Relaxed structures from a DFT study of Cd on Te's site in TeO2 (P41212)

They can include metastable forms and reference structures, such as a clean host or a free molecule. Learned potentials proposed many of the starting structures, and made any amorphous part.

A periodic cell (CdO32Te15, charge -2), relaxed in r2SCAN with forces of up to 0.22 eV/Å left:
48
Lattice="-9.6885 0 0 0 -9.6885 0 -4.8443 -4.8443 7.7035" pbc="T T T"
Cd -9.546 -9.547 0
Te -9.534 -4.754 0.014
Te -4.68 -4.681 0
O -7.945 -1.31 0.447
O -3.099 -5.973 0.548
O -3.046 -1.099 0.493
O -8.085 -6.098 0.561
O -4.197 -8.386 1.376
O -8.985 -3.657 1.448
O -4.131 -3.517 1.371
O -9.017 -8.413 1.792
Te -2.552 -7.146 1.922
Te -7.408 -2.324 1.897
Te -2.51 -2.231 1.903
Te -7.545 -7.253 1.997
O -10.942 -10.328 2.425
O -10.85 -5.588 2.413
O -6.078 -5.476 2.439
O -6.129 -10.339 2.451
O -8.552 -11.464 3.292
O -3.685 -11.417 3.298
O -3.643 -6.578 3.345
O -8.414 -6.507 3.524
Te -9.799 -4.954 3.85
Te -4.981 -4.935 3.849
Te -9.78 -9.825 3.855
Te -4.988 -9.833 3.853
O -11.351 -3.568 4.179
O -11.42 -8.485 4.361
O -6.572 -8.528 4.405
O -6.62 -3.707 4.415
O -5.494 -10.973 5.255
O -10.322 -10.921 5.265
O -5.486 -6.096 5.28
O -10.431 -6.003 5.29
Te -12.098 -12.389 5.706
Te -7.17 -12.251 5.809
Te -11.988 -7.393 5.784
Te -7.075 -7.355 5.801
O -13.258 -4.173 5.91
O -13.229 -9.039 6.328
O -8.361 -8.978 6.332
O -8.503 -4.14 6.256
O -10.944 -12.929 7.143
O -10.814 -7.941 7.157
O -5.944 -7.89 7.211
O -6.156 -12.791 7.258
Te -9.601 -14.379 7.689

A periodic cell (CdO32Te15), relaxed in r2SCAN with forces of up to 0.27 eV/Å left:
48
Lattice="-9.6885 0 0 0 -9.6885 0 -4.8443 -4.8443 7.7035" pbc="T T T"
Te -9.499 -4.743 0.005
Cd -9.604 -9.549 0.102
O -7.932 -1.229 0.394
O -3.112 -5.952 0.501
O -3.219 -1.247 0.451
O -8.219 -6.285 0.726
O -4.213 -8.379 1.35
O -8.917 -3.641 1.426
O -4.275 -3.625 1.363
Te -2.699 -2.397 1.845
Te -2.587 -7.133 1.882
Te -7.415 -2.236 1.854
O -1.412 -10.397 2.232
Te -7.361 -7.106 2.204
O -6.164 -10.31 2.448
O -9.057 -8.792 2.384
O -10.867 -5.567 2.407
O -6.11 -5.602 2.506
O -3.782 -11.514 3.289
O -8.604 -11.339 3.253
O -3.647 -6.604 3.35
Te -9.938 -9.899 3.578
O -8.421 -6.486 3.627
Te -9.844 -4.911 3.845
Te -4.993 -9.865 3.851
Te -4.954 -4.948 3.948
O -11.154 -8.421 4.207
O -11.386 -3.525 4.18
O -6.515 -8.445 4.37
O -6.586 -3.73 4.417
O -10.264 -10.744 5.169
O -5.531 -10.953 5.279
O -10.5 -5.945 5.296
O -5.432 -6.079 5.368
Te -12.159 -12.386 5.707
Te -11.902 -7.438 5.712
Te -7.153 -12.304 5.84
Te -7.067 -7.361 5.83
O -13.369 -4.12 5.912
O -8.346 -8.991 6.247
O -8.487 -4.18 6.262
O -13.104 -9.122 6.35
O -10.943 -12.882 7.083
O -10.745 -7.917 7.098
O -5.92 -7.952 7.21
O -6.147 -12.804 7.315
Te -9.532 -9.574 7.585
Te -9.636 -14.382 7.67

A periodic cell (CdO32Te15, charge -1, atomic moments summing to 0.8 μB), relaxed in r2SCAN with forces of up to 0.16 eV/Å left:
48
Lattice="-9.6885 0 0 0 -9.6885 0 -4.8443 -4.8443 7.7035" pbc="T T T"
Cd -9.604 -9.577 0.046
Te -9.529 -4.776 0.004
O -7.939 -1.304 0.387
O -3.114 -5.968 0.533
O -3.105 -1.157 0.484
O -8.246 -6.31 0.662
O -4.218 -8.393 1.363
O -8.93 -3.702 1.441
O -4.188 -3.56 1.379
Te -2.591 -7.15 1.911
Te -7.411 -2.303 1.851
Te -2.568 -2.288 1.889
O -9.002 -8.664 2.077
Te -7.489 -7.249 2.136
O -10.977 -10.327 2.312
O -6.133 -10.343 2.447
O -10.872 -5.594 2.418
O -6.165 -5.566 2.494
O -8.581 -11.403 3.228
O -3.692 -11.446 3.316
O -3.682 -6.59 3.34
O -8.467 -6.563 3.603
Te -9.803 -9.806 3.694
Te -4.987 -9.856 3.852
Te -9.837 -4.945 3.852
Te -5.018 -4.947 3.869
O -11.367 -3.558 4.178
O -11.322 -8.411 4.256
O -6.548 -8.474 4.383
O -6.629 -3.704 4.402
O -10.385 -10.829 5.169
O -5.525 -10.961 5.268
O -5.478 -6.05 5.343
O -10.498 -5.954 5.315
Te -12.095 -12.366 5.707
Te -11.955 -7.416 5.749
Te -7.182 -12.28 5.828
Te -7.067 -7.357 5.826
O -13.332 -4.073 5.923
O -8.327 -8.999 6.314
O -8.505 -4.167 6.251
O -13.132 -9.139 6.367
O -10.936 -12.913 7.128
O -10.763 -7.926 7.11
O -5.892 -7.909 7.197
O -6.177 -12.805 7.292
Te -9.624 -14.391 7.678
Te -9.521 -9.543 7.656

A periodic cell (CdO32Te15), relaxed in r2SCAN with forces of up to 0.22 eV/Å left:
48
Lattice="-9.6885 0 0 0 -9.6885 0 -4.8443 -4.8443 7.7035" pbc="T T T"
Cd -9.618 -9.636 0.041
Te -9.451 -4.734 0.04
O -7.894 -1.225 0.419
O -3.081 -5.959 0.529
O -3.178 -1.252 0.473
O -8.19 -6.274 0.765
O -4.158 -8.387 1.384
O -4.238 -3.628 1.398
O -8.876 -3.635 1.466
Te -2.55 -7.127 1.917
Te -2.664 -2.392 1.877
Te -7.378 -2.225 1.885
Te -7.351 -7.121 2.241
O -11.063 -10.388 2.257
O -9.012 -8.783 2.394
O -10.845 -5.541 2.438
O -6.134 -10.292 2.483
O -6.091 -5.609 2.564
O -3.749 -11.503 3.317
O -8.572 -11.329 3.277
O -3.619 -6.602 3.382
Te -9.896 -9.88 3.594
O -8.416 -6.499 3.658
Te -4.952 -9.853 3.879
Te -9.804 -4.899 3.867
Te -4.924 -4.939 3.968
O -11.11 -8.396 4.219
O -11.315 -3.474 4.206
O -6.463 -8.41 4.399
O -6.542 -3.701 4.434
O -10.196 -10.693 5.206
O -5.495 -10.931 5.312
O -10.483 -5.91 5.324
O -5.392 -6.027 5.432
Te -12.107 -12.371 5.743
Te -11.853 -7.427 5.737
Te -7.111 -12.293 5.869
Te -7.027 -7.348 5.871
O -13.293 -4.114 5.937
O -8.264 -8.983 6.304
O -8.431 -4.183 6.29
O -13.042 -9.119 6.4
O -10.87 -12.855 7.108
O -10.674 -7.899 7.104
O -5.855 -7.911 7.242
O -6.092 -12.805 7.332
Te -9.487 -9.566 7.608
Te -9.593 -14.369 7.692

A periodic cell (CdO32Te15, charge -2), relaxed in r2SCAN with forces of up to 0.17 eV/Å left:
48
Lattice="-9.6885 0 0 0 -9.6885 0 -4.8443 -4.8443 7.7035" pbc="T T T"
Te -9.571 -4.773 0.021
Te -4.713 -4.696 0.005
O -7.998 -1.348 0.444
O -8.17 -6.153 0.543
O -3.037 -1.09 0.512
O -3.128 -5.994 0.554
O -4.249 -8.393 1.378
O -4.167 -3.526 1.374
O -9.004 -3.701 1.472
O -9.059 -8.482 1.762
Te -2.596 -7.17 1.931
Te -7.45 -2.349 1.903
Te -2.536 -2.242 1.92
Te -7.622 -7.308 1.986
O -10.959 -10.358 2.433
O -10.892 -5.61 2.421
O -6.116 -5.463 2.434
O -6.169 -10.349 2.463
O -8.589 -11.49 3.301
O -3.719 -11.429 3.307
O -3.689 -6.59 3.349
O -8.475 -6.548 3.518
Te -5.029 -4.936 3.84
Te -9.801 -9.848 3.874
Te -5.018 -9.844 3.859
Te -9.84 -4.977 3.858
O -11.394 -3.587 4.2
O -11.447 -8.494 4.369
O -6.596 -8.528 4.411
O -6.661 -3.708 4.414
O -5.525 -10.98 5.266
O -10.333 -10.921 5.292
O -5.54 -6.076 5.298
O -10.481 -6.012 5.306
Te -12.16 -12.435 5.734
Te -7.203 -12.274 5.83
Te -12.027 -7.416 5.798
Te -7.108 -7.358 5.805
O -13.316 -4.2 5.954
O -8.551 -4.146 6.256
O -13.241 -9.076 6.352
O -8.371 -9 6.351
O -10.998 -12.976 7.173
O -10.836 -7.949 7.162
O -5.943 -7.85 7.207
O -6.192 -12.827 7.274
Te -9.636 -14.397 7.698
Cd -4.858 -4.859 7.692

A periodic cell (CdO64Te31), relaxed in r2SCAN with forces of up to 0.12 eV/Å left:
96
Lattice="0 9.6885 -7.7035 9.6885 0 -7.7035 -9.6885 0 -7.7035" pbc="T T T"
O -1.365 8.96 -20.929
O 1.125 8.105 -19.767
Te -0.259 9.494 -19.543
O -1.717 6 -18.741
O -0.674 8.603 -17.974
O 4.069 8.47 -17.861
Te 2.556 7.048 -17.307
Te -2.288 7.063 -17.306
O -3.531 5.547 -16.806
O 1.42 5.361 -16.671
O -1.02 6.622 -15.996
O 3.789 6.577 -15.963
O -5.946 6.649 -15.95
Cd 0.011 0.041 -15.381
Te -4.715 5.048 -15.379
Te 0.157 4.93 -15.337
O 6.447 8.365 -14.965
O -3.107 3.762 -14.871
O -7.959 8.489 -14.937
O 1.768 8.488 -14.906
O -2.972 8.56 -14.891
O 1.433 3.358 -14.683
O 5.458 5.957 -13.993
O -4.199 6.18 -14.005
O 0.736 6.049 -13.94
Te -2.543 2.588 -13.519
Te 6.988 7.242 -13.545
Te -7.409 7.482 -13.5
Te 2.309 7.429 -13.434
Te -2.51 7.48 -13.431
Te 2.277 2.54 -13.201
O 0.625 0.947 -13.026
O 3.523 4.131 -12.971
O 3.58 9.05 -12.992
O -6.14 9.067 -12.989
O -6.096 4.147 -12.918
O -1.211 4.181 -12.91
O -1.269 8.983 -12.853
O -3.666 3.09 -12.084
O 5.949 3.1 -12.138
O 5.956 7.857 -12.1
O -3.726 7.984 -12.065
O 1.185 7.956 -12.028
O 1.267 3.265 -11.796
Te 4.687 4.704 -11.569
Te -4.995 9.543 -11.563
Te 4.725 9.58 -11.583
Te -4.918 4.72 -11.534
Te -0.138 4.81 -11.501
Te -0.121 9.612 -11.445
O -6.411 1.297 -11.154
O -1.448 1.281 -11.206
O 3.096 1.293 -11.066
O -6.598 6.008 -11.062
O 3.115 6.037 -11.041
O -1.727 6.116 -11.025
O 4.15 8.504 -10.151
O 9 3.546 -10.077
O 4.172 3.627 -10.131
O -0.705 3.717 -10.058
O -5.349 3.718 -10.041
O -0.629 8.501 -10
Te -2.17 2.286 -9.689
Te -7.226 2.115 -9.625
Te 7.376 2.249 -9.56
Te 2.55 2.325 -9.581
Te -2.267 7.196 -9.569
Te 2.563 7.172 -9.628
O 6.079 0.611 -9.153
O -3.509 0.68 -9.175
O 1.348 0.656 -9.172
O -3.475 5.546 -9.087
O 1.301 5.573 -9.04
O -1.072 1.746 -8.287
O -6.018 1.596 -8.242
O 3.734 1.789 -8.21
O -1.126 6.68 -8.159
O 8.382 1.714 -8.093
Te -4.663 0.132 -7.776
Te -4.708 4.909 -7.825
Te 0.222 0.129 -7.744
Te 4.947 0.134 -7.723
Te 0.164 5.041 -7.633
O -3.049 3.631 -7.281
O 1.753 3.761 -7.109
O 5.592 1.234 -6.332
O -4.169 1.267 -6.341
O 0.721 1.261 -6.347
O 0.656 6.147 -6.189
Te -2.593 2.529 -5.816
Te 2.324 2.593 -5.74
O -1.267 4.128 -5.234
O 1.149 3.034 -4.323
Te -0.144 4.632 -3.814
O -1.74 1.148 -3.287
O 1.264 0.684 -1.733

A periodic cell (CdO64Te31, charge -2), relaxed in r2SCAN:
96
Lattice="0 9.6885 -7.7035 9.6885 0 -7.7035 -9.6885 0 -7.7035" pbc="T T T"
O -1.224 9.016 -20.786
O 1.142 7.923 -19.799
Te -0.103 9.537 -19.353
O -1.746 5.96 -18.742
O -0.734 8.399 -17.939
O 4.108 8.401 -17.871
Te -2.251 7.139 -17.349
Te 2.528 7.071 -17.325
O -3.541 5.493 -16.8
O 1.284 5.453 -16.762
O -1.117 6.634 -15.939
O 3.69 6.584 -15.921
Te 0.119 4.943 -15.367
Te -4.688 4.998 -15.407
O -7.985 8.346 -14.966
O 1.56 3.554 -14.853
O -3.091 3.717 -14.858
O 1.712 8.501 -14.858
O 6.605 8.528 -14.925
O -3.052 8.564 -14.872
O -4.191 6.141 -14.01
O 0.677 6.066 -13.956
O 5.536 6.126 -14.02
O 0.659 1.211 -13.614
Te -2.538 2.537 -13.501
Te -7.425 7.349 -13.517
Te -2.549 7.433 -13.459
Te 7.127 7.392 -13.504
Te 2.114 2.402 -13.434
Te 2.265 7.391 -13.439
O 3.611 4.27 -13.023
O -6.156 8.995 -13.005
O 3.599 8.996 -12.995
O -6.126 4.109 -12.926
O -1.206 4.12 -12.946
O -1.294 8.954 -12.866
O -3.663 3.084 -12.083
O 5.959 3.067 -12.077
O -3.734 7.937 -12.069
O 6.035 7.941 -12.079
O 1.17 7.934 -12.012
O 1.259 3.199 -11.913
Te 4.666 4.724 -11.583
Te -5.03 9.512 -11.583
Te 4.7 9.582 -11.58
Te -4.963 4.668 -11.524
Te -0.106 4.699 -11.528
Te 9.514 4.658 -11.525
Te -0.151 9.585 -11.458
O -6.479 1.269 -11.194
O 3.041 1.137 -11.054
O -1.751 1.176 -11.095
O -6.618 5.963 -11.03
O -1.74 6.041 -11.026
O 3.087 6.031 -11.025
O 4.107 3.567 -10.177
O 4.12 8.49 -10.157
O 8.995 3.537 -10.099
O -5.416 3.619 -10.079
O -0.693 3.604 -10.108
O -0.671 8.471 -10.018
Te -7.278 2.115 -9.669
Te -2.293 2.265 -9.664
Te 2.554 2.285 -9.642
Te 7.353 2.263 -9.587
Te -2.291 7.128 -9.597
Te 2.54 7.152 -9.603
O 6.036 0.629 -9.183
O 1.275 0.634 -9.095
O -3.611 0.673 -9.147
O -3.552 5.533 -9.082
O 1.272 5.519 -9.067
O -6.119 1.565 -8.255
O 3.726 6.599 -8.251
O -1.177 1.713 -8.249
O 3.696 1.734 -8.237
O -1.151 6.608 -8.179
O 8.355 1.701 -8.142
Cd -9.67 0.013 -7.706
Te -4.74 0.116 -7.74
Te 0.13 0.126 -7.702
Te 4.957 0.127 -7.726
Te -4.715 4.969 -7.703
Te 0.131 4.954 -7.677
O -3.104 3.681 -7.186
O 1.734 3.689 -7.166
O -4.229 1.274 -6.339
O 0.639 1.266 -6.305
O 5.521 1.263 -6.332
O 0.633 6.028 -6.217
Te -2.617 2.525 -5.778
Te 2.287 2.55 -5.758
O -1.29 4.108 -5.233
O 1.134 3.036 -4.349
O -1.762 1.146 -3.31
O 1.227 0.655 -1.788
